Computed values

| Formula | Space group | System | measured | Functional | Remark | Result |
|---|---|---|---|---|---|---|
| Zr2NiSbP | P6_3/mmc | biaxially strained by +3.6% in the (0001) plane | - | PBEsol | - | density of states N(E) averaged over approximately E_F ± 0.2 eV 0.401 states/eV per atom; E(ε) − E(0) 22.58 meV/atom; mean in-plane stress (negative in compression) 5.669 GPa |
| HfSn3S6Se2 | C2 | on the lattice of TiSn3S6Se2 | - | HSE06 | - | calculated E_g^dir 0.898 eV |
| FeNiLi2 | P4mm | - | - | optPBE-vdW | - | net spin moment 0.7 Bohr magnetons per atom |
| Zr4TiRuN6 | Amm2 | - | - | PBEsol | - | volume per atom 11 Å³ per atom |
| Mg3La3Pt2Pd | P-62m | biaxially strained by +1% in the (0001) plane | - | r2SCAN | - | volume per atom 24 Å³ per atom |
| thortveitite (scandium disilicate) | - | - | volume = 11.47 Å³/atom (diffraction) | PBEsol | - | volume per atom 12 Å³ per atom |
| CaMnSb2 | P4/nmm | - | - | r2SCAN | - | calculated bandgap energy 0.0 eV |
| tungsten digermanide | P6_222 | - | - | MS-PBEl | - | density of states N(E) averaged over approximately E_F ± 0.2 eV 0.274 states/eV per atom |
| aluminum(II) oxide | Imm2 | - | - | PBEsol | - | volume per atom 15 Å³ per atom |
| Cd2ZnS2Se | P3m1 | P = 3 GPa | - | PBEsol | - | volume per atom 23 Å³ per atom |
| ZrPd7Pt | Imm2 | - | - | PET-OMat-S (machine-learned potential) | - | minimum optical phonon frequency ω_min at the Γ point (imaginary modes negative) 106.3 1/cm |
| Hf5TiC4N2 | C2/m | - | - | PBEsol | - | enthalpy of formation -1.4 eV atom⁻¹ |
| Mg2SiGeO6 | P1 | +0.75% [001] uniaxial strain | - | PBEsol | doubtful: it relaxed to a cell whose proportions differ from the given one's by over 8% | hole effective mass (harmonic mean over directions) 1.468 mₑ; E(ε) − E(0) 0.194 meV/atom; uniaxial tensile stress (negative in compression) 0.575 GPa |
| Pd2NiSi4 | C2/m | - | - | r2SCAN | - | density of states N(E) averaged over approximately E_F ± 0.2 eV 0.323 states/eV per atom |
| MgTiIrGa | F-43m | - | - | r2SCAN | - | volume per atom 15 Å³ per atom |
| IrSnTe4 | C2/m | P2/m order with 0% unlike pairs | - | PBEsol | - | ΔE relative to the C2/m configuration 45.45 meV/atom |
| ErCoC | P4_2/mmc | -1.6% [100] uniaxial strain | - | HSE06 | - | net spin moment 1.5 Bohr magnetons per atom |
| Rb2PdH6 | Fm-3m | biaxially strained by -1% in the (001) plane | - | PBEsol0 | - | calculated bandgap energy 5.1 eV |
| ZrTa5B6 | C2/m | biaxially strained by +2% in the (001) plane | - | SG4 | - | volume per atom 13 Å³ per atom |
| C6H2B2Cl2Te4 | P-1 | P = 2 GPa | - | optB88-vdW | - | m_e* 0.69 mₑ |
| KNaNpCl6 | Cm | - | - | HSE06 | - | largest single-site spin moment (m_max) 3.055 μ_B |
| C14H18Au2Cl4N2 | C2/m | biaxially strained by -0.75% in the (001) plane | - | rVV10 | - | calculated bandgap energy 1.0 eV |
| CoPt2Zn | P4mm | - | - | HSE06 | - | volume per atom 14 Å³ per atom |
| W4Ni3 | P6/mmm | - | - | PBEsol | - | volume per atom 13 Å³ per atom |